KVS2O8 [R-3, no. 148], neutral native vanadium interstitial, 36-atom cell by SOGGA → total spin magnetic moment of the cell 11 Bohr magnetons, largest local spin magnetic moment μ_spin 2.511 Bohr magnetons
(010) Ti4TaRu surface [C2/m, no. 12], 4.5 Å film by r2SCAN+D3(BJ)+SOC (remark: doubtful: it includes the strain energy of another functional's geometry) → surface energy γ 2.56 J m⁻²
TeSe3O [P1, no. 1], Bi_Se defect (site 4 of 6), 1 in 18 by MACE-MPA-0 (machine-learned potential) → ΔE_sub 0.76 eV
CdCl2-type CoCl2 [R-3m, no. 166], sheet, 1 layer by mTASK → calculated E_gap 2.50 eV; vs lab value: CoCl2 (R-3m): band gap 3.9 eV (film, 1 layer, scanning tunnelling spectroscopy at low temperature)
Ga2Se5 [C2/m] by r2SCAN+D3(BJ) → E_form -0.46 eV/atom
HfNb2Mo3 [P4/mmm, no. 123], Mn_Nb defect, 1 in 8 by DFT (r2SCAN) → ΔE_sub 1.10 eV
(10-10) SrCa2MgAu4 surface [R-3m, no. 166], 4.3 Å film by hybrid DFT (HSE06) → calculated E_gap 0.00 eV
La2Sc2In2O [I4/mmm, no. 139], neutral V_In defect, 35-atom cell by DFT (r2SCAN) → average outward breathing displacement of the defect's nearest neighbours 0.020 angstrom, largest displacement of a host atom 0.064 angstrom
MgCd5Y3Ag3 [Imm2, no. 44] by DFT (LDA) (remark: doubtful: it includes the strain energy of another functional's geometry) → E_form -0.33 eV/atom
ZrFe3Ge2 [P63/mmc, no. 194], Ru_Fe defect (14-fold site), 1 in 18 by DFT-PBEsol → N(E) within ~0.4 eV of E_F 0.681 states/eV per atom, spin polarisation of the electronic states near the Fermi level -12.28 %, total spin magnetic moment of the cell 24.64 Bohr magnetons, largest local spin magnetic moment μ_spin 2.594 Bohr magnetons
RbGeF2Cl [P21/m, no. 11] by vdW-DF-C09 → electron effective mass m* 1.05 m0
ScCuSe2 [P2/m, no. 10], Br_Se defect (next to 2 Cu and 3 Sc), 12.5% Br by hybrid DFT (HSE06) → calculated widest band gap in the vicinity of the Fermi level 1.202 eV, calculated HOMO-LUMO energy gap ΔE_HL 0.000 eV
Sr5Se4Te [I4/m, no. 87] by DFT (LDA) → hole effective mass (harmonic mean over directions) 0.387 m0
RuPtNi2Al2, (110) film, about 8 Å thick, with Ag for the outermost Al by optPBE-vdW → calculated E_gap 0.00 eV
beta-SeO2, Fe_Se defect (site 1 of 2), 12.5% Fe by PBEsol+DMFT → largest long-lived d-shell local moment in the paramagnetic state 3.974 Bohr magnetons, highest instantaneous on-site magnetic moment of the d electrons 4.082 Bohr magnetons
Fe3Si [Fm-3m], Mn substituting for Fe (next to 4 Fe and 4 Si), 8.33% Mn by vdW-DF2 → N(E) within ~0.4 eV of E_F 0.925 states/eV per atom, spin polarisation of the electronic states near the Fermi level 36.92 %, total spin magnetic moment of the cell 14.77 Bohr magnetons, largest local spin magnetic moment μ_spin 2.286 Bohr magnetons
Ti3AlB4 [Pmmm], Cd substituting for Al, 1 in 4 by OFR2 → ΔE_sub 0.88 eV
Y2BiTe [R-3m, no. 166] by r2SCAN+D3(BJ)-ATM+SOC → calculated E_gap 0.00 eV
(110) Ag3Cu surface [P4/mmm, no. 123], 4.0 Å film by WC → surface energy γ 1.41 J m⁻²
Ca2Ag3In2 [C2/m], (100) surface, 15.3 Å film by DFT-PBEsol → work function φ 3.37 eV
(010) CaCuBi surface [Pnma, no. 62], 6.9 Å film by DFT-PBEsol → mean nearest-neighbour (NN) spacing 2.814 angstrom, film thickness measured between the outermost atomic centers 5.046 angstrom, minimum nearest-neighbour distance 2.693 angstrom
Hf5S7Se3, Br_S defect (site 6 of 7) in a sheet, 1 in 14 by HISS (remark: doubtful) → total spin magnetic moment of the cell 0.000 Bohr magnetons, largest local spin magnetic moment μ_spin 0.062 Bohr magnetons
M-YTaO4 by DFT-PBEsol → cell length a 6.937 angstrom, b-axis lattice constant 10.90 angstrom, unit-cell parameter c 5.042 angstrom; vs lab value: b = 10.931 Å (powder X-ray diffraction, on the paper's own axes)
(110) ZrW2MoN2 surface [P4mm, no. 99], 8.5 Å film by hybrid DFT (HSE06) → work function φ 3.94 eV